{"formula": "CaF2", "sg": "Fm-3m", "xc": "r2SCAN+rVV10", "mean atomic volume [Å^3/atom]": 13.2, "experiment": "volume 13.59 Å³/atom (diffraction)"}
{"formula": "PtMo12S24", "sg": "P3m1", "xc": "HSE06+D3", "mean atomic volume [Å^3/atom]": 16.8}
{"formula": "MgCo8Al7", "sg": "#221", "xc": "revTPSS", "mean atomic volume [Å^3/atom]": 11.4}
{"formula": "V5O9", "sg": "C2/c", "xc": "r2SCAN", "mean atomic volume [Å^3/atom]": 10.5, "experiment": "V5O9 (P-1): volume 10.00 Å³/atom (diffraction)"}
{"formula": "TlNbSe2", "sg": "P-6m2", "xc": "r2SCAN+rVV10", "mean atomic volume [Å^3/atom]": 24.6}
{"formula": "La6Zr3N10", "sg": "#12", "xc": "r2SCAN", "mean atomic volume [Å^3/atom]": 16.8}
{"formula": "MgRe2N4", "sg": "#3", "xc": "r2SCAN", "mean atomic volume [Å^3/atom]": 11.0}
{"formula": "Ni3Pd", "sg": "#123", "xc": "r2SCAN", "mean atomic volume [Å^3/atom]": 11.7}
{"formula": "AgScHfO4", "sg": "#26", "xc": "r2SCAN", "mean atomic volume [Å^3/atom]": 12.4}
{"formula": "YBiO4", "sg": "#14", "xc": "HSE06+D3", "mean atomic volume [Å^3/atom]": 12.9}
{"formula": "SrBiO3", "sg": "#14", "xc": "r2SCAN", "mean atomic volume [Å^3/atom]": 15.5, "experiment": "volume 15.38 Å³/atom (diffraction)"}
{"formula": "LiCd2InS4", "sg": "#12", "xc": "HSE06+D3", "mean atomic volume [Å^3/atom]": 22.5}